compound & space group & system & theory & remark & result & experiment \\
\hline
monoclinic Si (silicon) & P2$_{1}$/m & (010) surface, H-terminated 7.7 Å slab & HSE06 & - & slab thickness between the outermost non-H nuclei 5.889 Å; shortest distance between non-H atoms 2.298 Å & - \\
tetragonal BaFeRhAs$_{2}$ (100) surface & I$\bar{4}$m2 & film 7.9 angstroms in thickness & WC & - & net magnetic moment μ 0.32 μB per atom & - \\
trigonal VTe$_{2}$ (vanadium ditelluride) & P$\bar{3}$m1 & Mn dopant on a vanadium site (Mn$_\text{V}$), substituted fraction x = 1/9 & PBEsol+DMFT & - & largest local d moment surviving at long times in the paramagnet 3.266 Bohr magnetons; largest equal-time local magnetic moment of any d shell 3.467 Bohr magnetons & - \\
ilmenite-type zinc metastannate (10$\bar{1}$1) surface & R$\bar{3}$ & film 8.7 angstroms in thickness & r²SCAN+D3(BJ)-ATM & - & E$_{vac}$ − E$_{CBM}$ 5.21 eV & - \\
ThCr2Si2-type TbFe2Ge2 & I4/mmm & (100) surface, 4.0 Å film & PBEsol & - & mean NN distance 2.415 Å; film thickness (nucleus to nucleus) 2.902 Å; closest atom–atom distance 2.357 Å & - \\
orthorhombic YAlO$_{3}$ (yttrium orthoaluminate) & Pmc2$_{1}$ & (010) surface, film 11.3 angstroms in thickness & r²SCAN & - & E$_{vac}$ − E$_{CBM}$ 2.05 eV & - \\
tetragonal MnAu$_{4}$Al$_{2}$ & I4/mmm & Mg dopant on a Mn site (MgMn), substituted fraction x = 1/4 & PBEsol+SOC & - & electronic DOS in a window of about ±0.4 eV centered on the Fermi energy 0.396 states/eV per atom; total spin moment m$_{s}$ of the cell 3.697 Bohr magnetons; highest spin magnetic moment among all atomic sites 3.567 Bohr magnetons; largest single-atom μ$_{orb}$ (magnitude) 0.022 Bohr magnetons & - \\
rhombohedral CdZn$_{6}$S$_{7}$ & R3m & Bi dopant on a Zn site (BiZn) (site 2 of 6), substituted fraction x = 1/18 & r²SCAN & - & total spin moment m$_{s}$ of the cell 1 Bohr magnetons; highest spin magnetic moment among all atomic sites 0.310 Bohr magnetons & - \\
tetragonal BaIr$_{2}$As$_{2}$ (100) surface & I4/mmm & film 6.1 angstroms in thickness & HISS+SOC & - & E$_{vac}$ − E$_{F}$ 4.02 eV & - \\
cubic FeCo$_{2}$Si & Fm$\bar{3}$m & - & PBEsol & - & electronic DOS in a window of about ±0.4 eV centered on the Fermi energy 1.147 states/eV per atom; spin polarization ratio near the Fermi energy -69.69 %; highest spin magnetic moment among all atomic sites 2.656 Bohr magnetons; magnetocrystalline anisotropy energy (positive for an easy axis) 0.000 meV/atom; uniaxial magnetocrystalline anisotropy constant K$_{u}$ (positive for easy axis) 0.000 MJ/m³; m$_{L}$ (most magnetic element) 0.066 Bohr magnetons & ordered moment 2.6 μB (L2_1 full Heusler, for Fe, 300 K, XMCD at L2) \\
orthorhombic TeO$_{2}$ (tellurium dioxide) & Fdd2 & - & PBEsol & doubtful: it relaxed to a cell whose proportions differ from the given one's by over 8% & theoretical direct band gap 3.750 eV & TeO2 (alpha-TeO2 (paratellurite), P41212): smallest direct gap 3.79 eV (powder, diffuse reflectance spectroscopy) \\
trigonal BaIrAlO$_{6}$ & P312 & neutral interstitial Ar atom (Ar$_\text{i}$), 54 atoms/cell & B3LYP & - & theoretical largest energy gap near the Fermi level 1.241 eV; theoretical gap between the highest occupied and lowest unoccupied levels 1.241 eV & - \\
orthorhombic MgInGaO$_{4}$ & Imma & neutral In-on-Ga antisite (InGa), 28 atoms/cell & r²SCAN & - & theoretical largest energy gap near the Fermi level 2.611 eV; theoretical gap between the highest occupied and lowest unoccupied levels 2.611 eV & - \\
tetragonal NbRu$_{3}$ (100) surface & I4/mmm & film 3.8 angstroms in thickness & HSE06 & - & E$_{vac}$ − E$_{F}$ 4.13 eV & - \\
hexagonal Sr$_{3}$FeN$_{3}$ & P6$_{3}$/m & Bi dopant on a Sr site (BiSr), substituted fraction x = 1/12 & r²SCAN & - & electronic DOS in a window of about ±0.4 eV centered on the Fermi energy 0.115 states/eV per atom; spin polarization ratio near the Fermi energy -22.69 %; total spin moment m$_{s}$ of the cell 0.996 Bohr magnetons; highest spin magnetic moment among all atomic sites 1.721 Bohr magnetons & - \\
cubic MoCoSi (110) surface & F$\bar{4}$3m & film 9.7 angstroms in thickness & LDA & - & net magnetic moment μ 0.00 μB per atom & - \\